DFT results

With r2SCAN, we obtain for Al1 Ba1 H1 Si1 (P3m1) a mean atomic volume of 21.2 Å³ per atom.
Calculations on Fe1 S1 Se1 (P21212) (2 + 2 superlattice) with PBEsol yield a mean atomic volume of 14.5 Å³ per atom.
Calculations on L12-ordered CuPt3 with MEAM (force field) yield a mean atomic volume of 14.4 Å³ per atom.
With PBEsol, we obtain for Al2 Ga1 Sb3 (I-4m2) a mean atomic volume of 29.1 Å³ per atom.
Calculations on Ba2 Br1 N1 (C2/m) with LDA yield a mean atomic volume of 27.5 Å³ per atom.
With PBEsol, we obtain for InBPSb (P3m1) a mean atomic volume of 21.5 Å³ per atom.
With SevenNet-0 (machine-learned potential), we obtain for YB2 (I4/mmm) a mean atomic volume of 15.4 Å³ per atom. As measured, YB2 (P6/mmm) has a volume of 11.98 Å³/atom (diffraction).
Calculations on Al3 Ni1 Pt1 (P3m1) with PET-OMat-S (machine-learned potential) yield a mean atomic volume of 15.1 Å³ per atom.
With Tersoff (force field), we obtain for O1 Zn1 (at 4 GPa) a mean atomic volume of 11.5 Å³ per atom. Measurements on O1 Zn1 (P63mc) at ambient pressure find a volume of 11.90 Å³/atom (293 K, diffraction).
With r2SCAN, we obtain for B2 AgCd (-1.2% uniaxial strain along [111]) a mean atomic volume of 18.6 Å³ per atom. In experiments on unstrained AgCd (Pm-3m), the volume is 18.46 Å³/atom (diffraction).
With PBE, we obtain for C1 Hf1 N1 Ti1 (P4/mmm) a mean atomic volume of 11.1 Å³ per atom.
Calculations on C15 HfW2 (Fd-3m) with PW91 yield a mean atomic volume of 18.5 Å³ per atom. Experiment gives it a volume of 18.08 Å³/atom (diffraction).
With r2SCAN, we obtain for Pt (+1.2% biaxial strain in the (001) plane) a mean atomic volume of 15.4 Å³ per atom. Experimentally, unstrained Pt (Fm-3m) has a volume of 15.09 Å³/atom (diffraction).
With PET-MAD-S 1.6 (machine-learned potential), we obtain for Ir a mean atomic volume of 14.3 Å³ per atom. In the lab, it shows a volume of 14.15 Å³/atom (diffraction).
Calculations on rock-salt TaC (+1.2% uniaxial strain along [001]) with r2SCAN yield a mean atomic volume of 11.2 Å³ per atom. As measured, unstrained TaC (Fm-3m) has a volume of 11.04 Å³/atom (diffraction).
Calculations on Te1 Zn1 with revPBE yield a mean atomic volume of 30.4 Å³ per atom. Experiment gives it a volume of 28.22 Å³/atom (diffraction).